Computed values

perovskite CaIrO3 | r²SCAN | bulk modulus K: 194 GPa; vs expt.: bulk modulus 198 GPa (single crystal, single-crystal compression to 8 GPa)
CaNi5B2 (Immm) | r²SCAN | calculated VBM–CBM gap: 0.00 eV
Mn3Al5 (I4/mmm, #139), (114) facet | r²SCAN | specific surface energy: 1.32 J m-2
Mn4FeGa (Cmmm) | r²SCAN | ρ_calc: 7.23 g/cm³ | E_compound − E_competing phases: 2 meV/atom | cohesion energy: 3.52 eV atom⁻¹ | density of states at the Fermi level: 0.29 per eV per atom
ScTaGe (I4/mmm, #139), (001) facet | r²SCAN | work function: 2.89 eV
Pd4Ag3 (C2/m, #12) | r²SCAN | total magnetic moment per atom: 0.00 μB per atom
Sr3Mg2In9 (Immm, #71), (103) facet | r²SCAN | specific surface energy: 0.66 J m-2
CuAlTeSe (I212121) | DD-r2SCANH with spin-orbit coupling | offset of the lowest direct gap above the band gap computed with DD-r²SCANH: 0.00 eV